DFT results

## SrTa₂O₆ (space group C2/m), (100) plane strained biaxially by +0.5%
HSE06 hybrid DFT results
calculated band gap: 5.7 eV
measured: unstrained SrTa2O6 (Pnma): band gap = 4.4 eV (powder, diffuse-reflection absorption spectroscopy)